First-principles data

crystal, space group, system, functional, remark, energy of formation [eV per atom], lab value
La2AgAuIn6, No. 99, "m/n superlattice, m = 1, n = 1", PET-OMAD-S (machine-learned potential), -, -0.4, -
HfNiAuSi2, No. 119, -, WC, doubtful: it includes the strain energy of another functional's geometry, -0.5, -
W2B, No. 140, -, WC, doubtful: it includes the strain energy of another functional's geometry, -0.3, "formation enthalpy = -0.226 eV/atom (tetragonal C16 CuAl2-type, 298 K)"
AgAl2S3Br, No. 8, -, MS2, doubtful: it includes the strain energy of another functional's geometry, -1.0, -
CrRuFeGa, No. 216, -, optB86b-vdW, doubtful: it includes the strain energy of another functional's geometry, -0.1, -
HfZrNb4N2, P21/m, 2 + 2 superlattice, PET-OMAD-S (machine-learned potential), -, -0.9, -
ZrTiSe2S2, No. 10, "m/n superlattice, m = 2, n = 2", TM, doubtful: it includes the strain energy of another functional's geometry, -1.4, -
fluorite-type SnO2, No. 225, -, MS-PBEl, -, -1.3, SnO2 (P42/mnm): formation enthalpy = -2 eV/atom (298 K)
cubic CaSiO3 perovskite, No. 221, -, RPA@r²SCAN, -, -3.1, "CaSiO3 (wollastonite, P-1): formation enthalpy = -1567.3 kJ/mol (298 K)"
Ni2Pd2GeSi, No. 99, "m/n superlattice, m = 1, n = 1", MACE-MPA-0 (machine-learned potential), -, -0.4, -
B19 WIr, Pmma, -, SevenNet-0 (machine-learned potential), -, -0.4, -
TiNbCo4, Pmma, 2 + 2 superlattice, SevenNet-0 (machine-learned potential), -, -0.3, -
PtAuIn3, No. 10, "m/n superlattice, m = 1, n = 1", DFT-HSE06, doubtful: it includes the strain energy of another functional's geometry, -0.4, -
Co2PtPdCuSi, P-4m2, 4 + 4 superlattice, DFT-r2SCAN, doubtful: it includes the strain energy of another functional's geometry, 0.0, -
Cu2C2N2SeS, No. 7, "m/n superlattice, m = 2, n = 2", revTPSS, doubtful: it includes the strain energy of another functional's geometry, 0.3, -
Nb10CuAg, No. 65, "m/n superlattice, m = 1, n = 1", DFT-r2SCAN, -, 0.1, -
FeCoNi2, Pmm2, -, DFT-PBEsol, -, -0.1, -
AgPtCu2, No. 10, "m/n superlattice, m = 3, n = 3", PET-OMat-S (machine-learned potential), -, 0.0, -
hexagonal NbB2, -, -, PET-OMAD-S (machine-learned potential), -, -0.8, "formation enthalpy = -247 kJ/mol, or -0.854 eV/atom (298 K, oxygen bomb calorimetry)"
Th2SnPbS6, No. 6, "m/n superlattice, m = 1, n = 1", DFT-PBEsol, -, -1.4, -
Ti8VMo, P4/m, 1 + 1 superlattice, DFT-PBEsol, -, 0.0, -
TiS2, No. 194, -, rev-vdW-DF2, -, -1.3, TiS2 (P-3m1): formation enthalpy = -400.8 kJ/mol (298.15 K)
chalcopyrite-type CuPN2, -, -, DFT (LDA), doubtful: it includes the strain energy of another functional's geometry, -0.6, -
LaAlTeSe, No. 6, "m/n superlattice, m = 1, n = 1", PBEsol+D3(BJ), doubtful: it includes the strain energy of another functional's geometry, -1.1, -